We ran DFT-PBEsol on Cu3HgZn (C2/c, no. 15) and found that its lowest zone-center optical phonon frequency (negative if imaginary) is 40.07 1/cm.

We ran DFT-HSE06 on LaRuIrAsP (C222, no. 21) and found that its heat of formation is -1.07 eV/atom.

We ran DFT (LDA) on Zr2ZnAl (P4/mmm, no. 123) and found that its DOS near E_F (about ±0.2 eV) is 0.797 states/eV per atom, its average Fermi velocity is 3.446 10⁵ m/s, its shear modulus (VRH average) is 49.78 GPa, its E_Hill is 131.3 GPa, its C11 is 149.0 GPa and its C12 is 111.7 GPa.

When Y2AuPd3 (P4mm) (+1.5% uniaxial strain along [100], other dimensions held) is calculated with DFT-r2SCAN, the calculated band gap E_g is 0.00 eV.

When SnPtS4 (P-4m2, no. 115) is calculated with evGW@r²SCAN, the calculated smallest direct gap is 2.613 eV.

When ordered In0.875Ga0.125As0.625Sb0.375 (R3m, no. 160) is calculated with DFT-PBEsol, the V/N is 29.8 A^3/atom.

We ran OFR2 on CdHfF6 (R-3, no. 148) and found that its V/N is 18.3 A^3/atom.

When ScPbIO6 (P312, no. 149) is calculated with MACE-MPA-0 (machine-learned potential), the heat of formation is -1.65 eV/atom.

When Ti2TaMoRh2 (P4mm, no. 99) is calculated with DFT-r2SCAN, the lowest zone-center optical phonon frequency (negative if imaginary) is 50.76 1/cm.

When C30H12O4 (P-1, no. 2) (at 4 GPa) is calculated with rVV10, the lattice parameter along the a axis is 8.518 Å, the lattice parameter b is 9.105 Å, the c-axis length is 11.30 Å, the ρ_calc is 1.914 g/cc, the average nearest-neighbor distance ⟨d_NN⟩ is 1.219 Å and the minimum first-shell distance around C is 1.079 Å. When C30H12O4 (P-1) is measured, a = 9.009, b = 9.437, c = 12.056 Å (single crystal, 298 K, synchrotron single-crystal X-ray diffraction, on the paper's own axes).

We ran rev-vdW-DF2 on Hf3Te2Se (C2/m, no. 12) and found that its heat of formation is -0.81 eV/atom.

When Ti4WCo (Cmmm, no. 65) is calculated with DFT-PBEsol, the bulk modulus B is 153 GPa.

When Zr2ScRh3 (Immm) is calculated with DFT-r2SCAN, the calculated band gap E_g is 0.00 eV.

When CuAu-ordered CuGaS2 (P-4m2) is calculated with PET-OMat-S (machine-learned potential), the lowest zone-center optical phonon frequency (negative if imaginary) is 84.43 1/cm.

When W4PdGaS8 (F-43m, no. 216) is calculated with GFN1-xTB (tight binding), the v_L (polycrystal) is 4.246 km s⁻¹, the shear sound speed (polycrystalline) is 1.335 km s⁻¹ and the Θ_D (elastic) is 169.4 K.

When GeRuSi (Pnma, no. 62) is calculated with DFT (LDA), the calculated band gap E_g is 0.00 eV.